Calculated properties

tetragonal BrCl2CsPb (P4/mmm), -1% biaxial strain in the (100) plane
functional: PBEsol
theoretical minimum direct band gap: 1.373 eV
experiment: unstrained BrCl2CsPb (alloy, Pnma): band gap 2.88 eV

hexagonal-diamond Ge (P63/mmc), +1.2% shear strain between [11-20] and [0001]
functional: GFN1-xTB (tight binding)
theoretical band gap Eg: 0.00 eV